Computed values

We ran revPBE on rock-salt lutetium monotelluride and found that its mean atomic volume is 27.9 Å^3/atom. As measured, LuTe (Fm-3m) has a volume of 26.48 Å³/atom (diffraction).

We ran PBE+D3 on lanthanum arsenide (LaAs) (P6₃/mmc, hexagonal) (wurtzite-type initial configuration) and found that its mean atomic volume is 35.6 Å^3/atom. Experiment gives LaAs (Fm-3m) a volume of 28.72 Å³/atom (diffraction).

When TiScC₂ (R-3m, rhombohedral) (+1% uniaxial deformation along [0001]) is calculated with SevenNet-l3i5 (machine-learned potential), the mean atomic volume is 11.4 Å^3/atom.

We ran DFT (PBEsol) on Ga6S7 (P21/m) and found that its mean atomic volume is 18.4 Å^3/atom.

We ran GFN1-xTB (tight binding) on Ag₄NaBr₅ (C2/m, monoclinic) (+0.8% (001) biaxial strain) and found that its mean atomic volume is 24.8 Å^3/atom.

When cubic perovskite lead hafnate (Pmmm initial structure) is calculated with revTPSS, the mean atomic volume is 14.0 Å^3/atom. Experiment gives PbHfO3 (Pbam) a volume of 13.97 Å³/atom (diffraction).

When TiZrBa₂O₆ (P4/mmm, tetragonal) (P = 16 GPa) is calculated with PET-OMAD-S (machine-learned potential), the mean atomic volume is 12.5 Å^3/atom.

We ran DFT (PBE) on SiGa (I-4m2) and found that its mean atomic volume is 17.4 Å^3/atom.

We ran DFT (PBEsol) on ordered PbSe₀.₅Te₀.₅ (R-3m, rhombohedral) (+2% (0001) biaxial strain) and found that its mean atomic volume is 31.4 Å^3/atom.

When Ruddlesden-Popper ZrBa₂O₄ (-1.5% uniaxial deformation along [110]) is calculated with rigid-ion Morse (force field), the mean atomic volume is 16.9 Å^3/atom. When unstrained ZrBa2O4 (I4/mmm) is measured, the volume is 17.16 Å³/atom (diffraction).

We ran r2SCAN meta-GGA on ordered HgS₀.₅Se₀.₅ (P3m1, trigonal) (+2% uniaxial deformation along [0001]) and found that its mean atomic volume is 28.1 Å^3/atom.

When NaNbO3 (Pm-3m) is calculated with r2SCAN meta-GGA, the mean atomic volume is 12.3 Å^3/atom. In experiments on it, the volume is 12.24 Å³/atom (diffraction).